{"formula": "tetragonal ordered Cs1.5Rb0.5Se", "sg": "P-4m2", "xc": "LDA", "remark": "without LO-TO splitting", "ω_max(Γ) [cm-1]": 115}
{"formula": "RbGaHf2O6", "sg": "P4/mmm", "case": "+4.5% biaxial strain in the (110) plane", "xc": "r²SCAN", "remark": "doubtful", "hole conductivity effective mass (directional harmonic mean) [m₀]": 1.993}
{"formula": "monoclinic C2H8ZnN2O4Te2", "sg": "P2_1/c", "case": "at 8 GPa", "xc": "rVV10", "remark": "doubtful: the cell isn't fully relaxed", "CBM effective mass [m₀]": 1.02}
{"formula": "trigonal MgBeHg2Te4", "sg": "P3m1", "xc": "HSE06", "formation enthalpy [eV/atom]": -0.44}
{"formula": "tetragonal Mn2NiSn", "sg": "P4/mmm", "xc": "LAK", "mean density of states in a window of roughly ±0.2 eV centred on EF [states/eV per atom]": 0.412, "average band velocity magnitude at EF [10⁵ m/s]": 6.465, "spin polarization near the Fermi level [%]": -14.61, "largest single-site spin moment (m_max) [μ_B]": 3.867}
{"formula": "orthorhombic Nb2MoIr3Co6", "sg": "Pmmm", "case": "+2.4% biaxial strain in the (001) plane", "xc": "GGA-PBEsol", "maximum first-shell bond length around niobium [angstrom]": 2.691, "out-of-plane strain ε⊥ for the (001) orientation [%]": -2.183}
{"formula": "WMoSe4", "sg": "Cmm2", "xc": "LDA", "calculated smallest direct gap [eV]": 1.333, "expt.": "WMoSe4 (alloy, P63/mmc): smallest direct gap 1.6 eV (80 K, reflectance)"}
{"formula": "K4Ta3NbO12", "sg": "Im-3m", "xc": "r2SCAN-L", "atomic volume [A^3/atom]": 12.8}
{"formula": "orthorhombic NiZn2O4", "sg": "Imma", "case": "-1.5% biaxial strain in the (010) plane", "xc": "r²SCAN", "atomic volume [A^3/atom]": 10.0}
{"formula": "InGa2Al3As6", "sg": "P3m1", "case": "+1.6% uniaxial strain along [11-20], other dimensions held", "xc": "r²SCAN", "hole conductivity effective mass (directional harmonic mean) [m₀]": 0.254, "strain energy [meV per atom]": 2.329, "uniaxial tensile stress (negative in compression) [GPa]": 2.009}
{"formula": "rhombohedral Mg3IrO6", "sg": "R-3", "xc": "r²SCAN", "n(589 nm)": 1.653, "n(193 nm)": 2.062}
{"formula": "Ga5AlN2As4", "sg": "Cm", "case": "+3% uniaxial strain along [001], other dimensions held", "xc": "PET-OMAD-S (machine-learned potential)", "strain energy [meV per atom]": 7.555, "uniaxial tensile stress (negative in compression) [GPa]": 4.375}
{"formula": "HgZn3SSe3", "sg": "Cm", "xc": "MS1", "remark": "doubtful: it includes the strain energy of another functional's geometry", "formation enthalpy [eV/atom]": -0.56}
{"formula": "rhombohedral Ag4Pb", "sg": "R-3m", "xc": "GGA-PBEsol", "remark": "without LO-TO splitting", "ω_max(Γ) [cm-1]": 174}
{"formula": "V3MoC4", "sg": "I4/mmm", "xc": "r²SCAN", "remark": "doubtful: two programs disagree under PBEsol", "formation enthalpy [eV/atom]": -0.42}
{"formula": "tetragonal Cs2CrClBr5", "sg": "I4mm", "case": "-1.2% biaxial strain in the (001) plane", "xc": "AM05", "calculated electronic band gap [eV]": 0.00}
{"formula": "tetragonal CoNi5", "sg": "P4/mmm", "xc": "HSE06", "calculated electronic band gap [eV]": 0.00}
{"formula": "trigonal Nb2Ru7Co", "sg": "P3m1", "xc": "HSE06", "magnetization M [μB/atom]": 0.23}
{"formula": "tetragonal Hf5Hg4Al", "sg": "P4/mmm", "case": "on the lattice of Hf5Zn4Al", "xc": "GGA-PBEsol", "calculated electronic band gap [eV]": 0.00}
{"formula": "CS14", "sg": "R-3m", "case": "at 0.5 GPa", "xc": "rVV10", "hole conductivity effective mass (directional harmonic mean) [m₀]": 2.952}
{"formula": "Sc6InGaAl4N12", "sg": "Cm", "xc": "PET-OMAD-S+D3(BJ) (machine-learned potential)", "formation enthalpy [eV/atom]": -1.43}
{"formula": "GeS2", "sg": "P42/nmc", "xc": "r2SCAN50", "calculated electronic band gap [eV]": 5.03, "expt.": "GeS2 (amorphous): optical gap 3.07 eV"}
{"formula": "hexagonal Mn6NiBi2", "sg": "P-62m", "case": "-1% biaxial strain in the (10-10) plane", "xc": "MACE-MPA-0 (machine-learned potential)", "strain energy [meV per atom]": 0.608, "mean biaxial stress (tension positive) [GPa]": -0.639}
{"formula": "hexagonal HfFe6Ge6", "sg": "P6/mmm", "case": "-2.4% biaxial strain in the (10-10) plane, other dimensions held", "xc": "GGA-PBEsol", "magnetization M [μB/atom]": 0.55}
{"formula": "Sc2Al2B3N7", "sg": "Imm2", "case": "on the lattice of Ga2Al2B3N7", "xc": "TASK", "remark": "doubtful", "hole conductivity effective mass (directional harmonic mean) [m₀]": 1.741}
{"formula": "monoclinic C28H10F8S4", "sg": "P2_1/c", "xc": "HSE06+D3", "calculated smallest direct gap [eV]": 2.478}
{"formula": "monoclinic CoCu", "sg": "C2", "xc": "SevenNet-0 (machine-learned potential)", "isotropic shear modulus μ (Hill approximation) [GPa]": 47.02, "aggregate Young's modulus Y (VRH) [GPa]": 128.7, "Poisson's ratio (Hill)": 0.369, "longitudinal acoustic velocity (polycrystalline average) [km/s]": 5.043, "polycrystalline shear wave velocity [km/s]": 2.299, "Debye temperature ΘD from the average sound velocity [K]": 342.5}
{"formula": "monoclinic Cd2Sn3O8", "sg": "C2/m", "xc": "GGA-PBEsol", "formation enthalpy [eV/atom]": -1.55}
{"formula": "rhombohedral ordered Cd0.8Zn0.2Se0.2Te0.8", "sg": "R3m", "xc": "Stillinger-Weber (force field)", "bulk modulus K [GPa]": 47}
{"formula": "hexagonal RbKInP", "sg": "P6_3mc", "case": "on the lattice of RbKNaP", "xc": "HSE06", "calculated electronic band gap [eV]": 0.60}
{"formula": "monoclinic PbSi4C5", "sg": "Cm", "xc": "r²SCAN", "CBM effective mass [m₀]": 0.31}
{"formula": "tetragonal Y2TiIr3", "sg": "P4/mmm", "xc": "PET-MAD-S 1.6 (machine-learned potential)", "atomic volume [A^3/atom]": 18.2}